BaCuAlH6 in F-43m, cubic
functional: PET-OMat-S (machine-learned potential)
volume: 11.9 Å³/atom

SnPbGe3SiN8 in Pm
functional: PBE
remark: doubtful
hole mass (harmonic mean over directions): 1.507 m_e

Pd3Au2CuSn2 in Pmm2
functional: rVV10
calculated band gap: 0.00 eV

lithium iodate in P6_3, hexagonal, +2% (0001) biaxial strain, out-of-plane dimension fixed
functional: PBE
lowest optical phonon at the zone centre (negative if imaginary): 62.46 cm⁻¹
mean electronic relative permittivity: 3.461
long-wavelength refractive index (mean over directions): 1.860
birefringence (extraordinary less ordinary index): -0.153
experiment: unstrained LiIO3 (P63): electronic permittivity = 3.06 (along c, measured optical dielectric tensor); unstrained LiIO3 (hexagonal, P63): refractive index = 1.883 (at 633 nm); unstrained LiIO3 (α, P63): size of the birefringence = 0.15 (single crystal, approximate, no - ne)

Zn3SSeTe in P3m1, trigonal
functional: PBEsol
mean electron effective mass: 0.10 m_e

PbHgSeTe in R3m, rhombohedral, under 1 GPa
functional: LDA
density of states within about 0.2 eV of the Fermi level: 0.295 states/eV per atom
mean Fermi velocity: 6.575 10⁵ m/s

KLaSn2O6 in P4/mmm, tetragonal
functional: PBEsol
calculated smallest direct gap: 1.931 eV

ordered In0.375Ga0.625N in Pm, monoclinic, ε_biax = +1% in the (001) plane
functional: PBEsol
longest distance from In to its first shell of neighbours: 2.179 Å
strain normal to the (001) plane: -0.734 %

ordered InTe0.5S0.5 in R-3m, rhombohedral
functional: PBEsol+D3(BJ)
density of states within about 0.2 eV of the Fermi level: 0.471 states/eV per atom
mean Fermi velocity: 7.509 10⁵ m/s

PtCu2Co2 in R3m, rhombohedral
functional: PBE
density: 11.60 g/cm³
mean distance to the nearest neighbour: 2.558 Å
lattice constant a: 2.621 Å
lattice constant c: 31.75 Å
mean distance from the Co site to its 12 nearest neighbours: 2.596 Å

Y11Mn4In9 in Cmmm, orthorhombic
functional: PBE
formation energy: -0.31 eV/atom

Ti5Co11 in P4mm, tetragonal
functional: PBEsol
density of states within about 0.4 eV of the Fermi level: 1.157 states/eV per atom
spin polarisation near the Fermi level: -32.04 %
largest spin moment on one atom: 1.106 μB

AlB2-type titanium diboride, -3% (11-20) biaxial strain, out-of-plane dimension fixed
functional: PBEsol
mean distance to the nearest neighbour: 1.894 Å
shortest distance from Ti to its first shell of neighbours: 2.288 Å
longest distance from Ti to its first shell of neighbours: 2.321 Å

Ge4S2SeTe in Pm, monoclinic
functional: HSE06@PBE
calculated band gap: 0.98 eV

ordered WSe0.25S1.75 in Cm, monoclinic
functional: GFN1-xTB (tight binding)
volume: 17.3 Å³/atom

AlBAs2 in R3m, rhombohedral, +1.5% [0001] uniaxial strain
functional: LDA
lowest optical phonon at the zone centre (negative if imaginary): 88.02 cm⁻¹